Calculated properties

Within HSE06, the (101) surface of Mg5LaAg4 (P4/mmm) (9.7 Å film) (remark: doubtful: it includes the strain energy of another functional's geometry) is found to have a surface energy of 0.92 J/m².
Within r²SCAN, Cu1 Pd8 Si2 (Immm, #71) is found to have a density of states within about 0.4 eV of the Fermi energy of 0.458 states/eV per atom.
The $\mathrm{Mn_{Fe}}$ defect in Fe1 Zn6 (Fm$\bar{3}$m, #225) (1 in 4) was studied in PET-OMat-S (machine-learned potential), where its ΔE$_{sub}$ equals -0.09 eV.
Pt substituting for Ni (site 2 of 2) in Ni3V2O8 (Cmce) (1 in 6) was studied in PBEsol (remark: doubtful: the cell isn't fully relaxed), where its theoretical widest band gap in the vicinity of the Fermi level equals 0.421 eV and its theoretical electronic gap between occupied and empty levels equals 0.000 eV. In the lab, undoped Ni3V2O8 (Kagome staircase, commensurate antiferromagnetic state, Cmce) shows a band gap of 2.35 eV (single crystal, 1.6 K, optical absorption).
The neutral $\mathrm{H_{i}}$ defect in Cu3 Ta1 Zn2 (P4/mmm, #123) (24-atom cell) was studied in mBEEF, where its density of states within about 0.4 eV of the Fermi energy equals 0.353 states/eV per atom.
Pt3 S4 Se4 Sn1 (Cm, #8) was studied in rVV10, where its theoretical bandgap equals 0.22 eV.
The $\mathrm{Se_{Te}}$ defect in Ba1 La1 Te2 (R$\bar{3}$m, #166) (1 in 14) was studied in LDA (remark: doubtful), where its density of states within about 0.4 eV of the Fermi energy equals 0.500 states/eV per atom.
L12 FeNi$_3$ was studied in r²SCAN, where its density of states within about 0.4 eV of the Fermi energy equals 0.631 states/eV per atom, its degree of spin polarisation around E$_F$ equals -58.93 %, its Hill-averaged shear modulus G$_H$ equals 103.7 GPa, its Hill-averaged Young's modulus equals 267.1 GPa, its maximum atom-resolved spin moment equals 3.168 Bohr magnetons and its Poisson's ratio from the Hill-averaged bulk and shear moduli equals 0.288. Measurements on FeNi3 (Pm-3m) find an ordered moment of 3.1 μB (single crystal, for Fe, 300 K, atomically ordered, neutron scattering).
Within HISS, Mo substituting for Ta in Ti5Ta (P-62m) (1 in 6) is found to have a density of states within about 0.4 eV of the Fermi energy of 0.855 states/eV per atom.
Within r2SCAN+SOC, the neutral $\mathrm{V_{Pt}}$ defect (site 2 of 4) in Bi1 Hf2 Pt9 (P4/mmm, #123) (24-atom cell, from the pure elements) (remark: doubtful: it includes the strain energy of another functional's geometry) is found to have a defect formation enthalpy ΔH$_f$ of 1.98 eV.
Within HSE06, As4 Ba2 In2 Sr1 (C2/m, #12) (remark: doubtful) is found to have an electron effective mass m* of 0.25 m0.
The $\mathrm{Pt_{V}}$ defect (site 3 of 4) in O10 Sr1 V4 (P$\bar{1}$, #2) (1 in 8) was studied in r²SCAN, where its net spin magnetization integrated over the cell equals 3 Bohr magnetons and its maximum atom-resolved spin moment equals 0.640 Bohr magnetons.
The neutral $\mathrm{V_{S}}$ defect (site 6 of 7) in Hf3 S7 Se1 Ti1 (Cm, #8) (36-atom cell) was studied in PBEsol+DMFT, where its largest long-lived d-shell local moment in the paramagnetic state equals 0.630 Bohr magnetons and its max. d-shell μ$_{inst}$ equals 1.513 Bohr magnetons.
Within PBEsol, the (110) surface of Ru3 Ta5 (P4/mmm, #123) (9.0 Å film) is found to have a theoretical bandgap of 0.00 eV.
In2 La1 Sc2 Y1 Zn2 (P$\bar{4}$m2, #115) was studied in HSE06, where its aggregate shear-wave velocity V$_S$ equals 2.342 km s⁻¹ and its Debye temperature (elastic) equals 268.7 K.
Within PET-OMat-S (machine-learned potential), the $\mathrm{Ca_{Nb}}$ defect (5-fold site) in γ-Nb$_4$N$_3$ (1 in 20) is found to have a ΔE$_{sub}$ of -0.40 eV.
The (100) surface of Hf1 In1 Pt1 Rh1 (I$\bar{4}$m2, #119) (6.3 Å film) was studied in HSE06 (remark: doubtful: it includes the strain energy of another functional's geometry), where its surface energy equals 1.84 J/m².
Within HISS, the (100) surface of H4 Pd1 Rb2 (P4$_2$/mnm, #136) (14.5 Å film) is found to have a theoretical bandgap of 4.54 eV.
The neutral $\mathrm{S_{i}}$ defect in Ga2 In2 S3 Se3 (Cm, #8) (30-atom cell) was studied in r2SCAN+rVV10, where its theoretical electronic gap between occupied and empty levels equals 0.000 eV.
The $\mathrm{Sb_{Ca}}$ defect in Ca1 Mo1 O3 (Pnma, #62) (12.5% Sb) was studied in LDA, where its density of states within about 0.4 eV of the Fermi energy equals 0.515 states/eV per atom.
The $\mathrm{Pb_{Ga}}$ defect in Cu2 Ga1 Y4 Zn1 (R$\bar{3}$m, #166) (1 in 4) was studied in MS1 (remark: doubtful: it includes the strain energy of another functional's geometry), where its ΔE$_{sub}$ equals 0.07 eV.
Within HSE06, the $\mathrm{Ge_{Si}}$ defect in La2 Rh1 Si3 (P6/mmm, #191) (1 in 12) is found to have a density of states within about 0.4 eV of the Fermi energy of 0.352 states/eV per atom.
Within PET-OMat-S (machine-learned potential), the $\mathrm{Pb_{In}}$ defect in In1 La2 Pt2 (P4/mbm, #127) (1 in 6) is found to have a ΔE$_{sub}$ of 0.16 eV.
The (10-10) surface of Mg5Zn (R32) (6.2 Å film) was studied in r²SCAN, where its surface energy equals 0.78 J/m².